| Formula | Symmetry | System | Functional | Remark | Result | lab value |
|---|---|---|---|---|---|---|
| CrPS3 | C2/m, no. 12 | on the lattice of CrPSe3 | DFT-LDA | - | magnetic moment per atom 0.56 μB/atom | - |
| Ag3Mn3VS8 | R-3m, no. 166 | -0.75% biaxial strain in the (0001) plane | DFT (PBEsol) | - | out-of-plane strain ε_⊥ for the (0001) orientation 0.827 % | - |
| Ti8N | P42/mnm | - | DFT (PBEsol) | without LO-TO splitting | highest phonon wavenumber at q = 0 (without LO–TO splitting) 618 cm⁻¹ | - |
| CoPt3Fe4 | C2/m, no. 12 | - | HSEsol | - | magnetic moment per atom 2.00 μB/atom | - |
| HfPd4Al3 | R-3m, no. 166 | - | hybrid DFT (HSE06) | - | theoretical band gap E_g 0.00 eV | - |
| TaMoB | Cmcm, no. 63 | - | BEEF-vdW | - | N(E) within ~0.2 eV of E_F 0.369 states/eV per atom | - |
| Ni3Ag3Ga2 | Pmmm, no. 47 | - | hybrid DFT (HSE06) | - | heat of formation -0.03 eV per atom | - |
| LiN3 | R-3m | - | HSEsol | - | theoretical band gap E_g 4.82 eV | - |
| CsBiF4 | C2, no. 5 | - | DFT (r2SCAN) | - | heat of formation -2.75 eV per atom | - |
| CoCu2Al4 | C2/m, no. 12 | - | DFT (PBEsol) | - | N(E) within ~0.2 eV of E_F 0.506 states/eV per atom | - |
| Ca3Ag2In | P4/mmm, no. 123 | - | hybrid DFT (HSE06) | - | atomic volume 27.2 Å^3/atom | - |
| MgTlO6Br | P312, no. 149 | - | DFT (PBEsol) | - | lowest zone-center optical phonon frequency (negative if imaginary) 71.82 cm⁻¹ | - |
| Ti4CoAu | P4/mmm, no. 123 | - | EAM (force field) | doubtful: it relaxed to a cell whose proportions differ from the given one's by over 8%; without LO-TO splitting | highest phonon wavenumber at q = 0 (without LO–TO splitting) 279 cm⁻¹ | - |
| NiAs-type titanium(II) telluride | P63/mmc, no. 194 | at 4.5 GPa | DFT-LDA | - | N(E) within ~0.2 eV of E_F 0.662 states/eV per atom; ⟨v_F⟩ 2.099 10⁵ m/s | - |
| SrWO4 | P2/c | - | mBEEF | doubtful | effective mass of electrons 2.98 m0 | - |
| BeCu2GeS4 | Aem2, no. 39 | - | DFT (r2SCAN) | - | effective mass of electrons 0.43 m0 | - |
| ZnSe (zinc(II) selenide) | P42/mnm, no. 136 | - | PBEsol+D3(BJ) | - | atomic volume 22.8 Å^3/atom | ZnSe (F-43m): volume = 22.76 Å³/atom (diffraction) |
| AgCrTe2 | R-3m, no. 166 | - | PET-OMat-S (machine-learned potential) | - | VRH shear modulus G 12.10 GPa; modulus of elasticity (Hill average) 33.28 GPa; elastic tensor component C11 56.74 GPa; elastic tensor component C12 22.80 GPa; elastic tensor component C13 33.10 GPa; elastic tensor component C33 151.1 GPa | - |
| OsNi4 | Immm, no. 71 | - | PET-OMat-S (machine-learned potential) | without LO-TO splitting | highest phonon wavenumber at q = 0 (without LO–TO splitting) 264 cm⁻¹ | - |
| K3RbZnP2 | R3m, no. 160 | - | DFT (r2SCAN) | - | theoretical minimum direct band gap 1.327 eV | - |
| RbMgCrCl6 | P312, no. 149 | spins ferromagnetic | DFT (r2SCAN) | - | theoretical band gap E_g 2.66 eV | - |
| La3Au2 | P4/mbm, no. 127 | - | DFT (r2SCAN) | - | N(E) within ~0.2 eV of E_F 1.070 states/eV per atom; ΔE (vs. I4/mmm phase) -35.67 meV per atom | - |
| spinel CuCr2Te4 | - | spins tetrahedral | DFT-LDA | - | largest on-site spin moment 2.593 Bohr magnetons; energy relative to the ferromagnetically initialized state 83.98 meV per Cr atom | CuCr2Te4 (spinel, Fd-3m): ordered moment = 1.982 μB (for Cr, 298 K, B site) |
| MnCu2TeO6 | R3 | +1.5% biaxial strain in the (0001) plane, other dimensions held | DFT (PBEsol) | doubtful | theoretical band gap E_g 0.00 eV | - |
| Hg4Mg2SeTe5 | Cm, no. 8 | - | PET-OMAD-S (machine-learned potential) | - | heat of formation -0.39 eV per atom | - |
| ZrScP4 | P6/mmm, no. 191 | - | DFT (PBEsol) | - | heat of formation -0.53 eV per atom | - |
| ordered Sn0.5Ge2.5C | Pmm2, no. 25 | - | PET-OMat-S (machine-learned potential) | - | bulk elastic modulus 83 GPa | - |
| CuMnPO5 | P-1, no. 2 | - | DFT (r2SCAN) | doubtful | effective mass of electrons 2.51 m0 | - |
| ordered YTi0.5Hf1.5Ir3 | Immm, no. 71 | - | DFT (r2SCAN) | - | theoretical band gap E_g 0.00 eV | - |
| RhCo2Ni8 | C2/m, no. 12 | - | DFT (PBEsol) | - | magnetic moment per atom 0.84 μB/atom | - |
| Ni6BBi2 | Fm-3m | - | DFT (r2SCAN) | - | N(E) within ~0.2 eV of E_F 0.787 states/eV per atom | - |
| Li5PS4Cl2 | Amm2, no. 38 | -1.5% uniaxial strain along [010] | DFT (PBEsol) | - | atomic volume 17.9 Å^3/atom | - |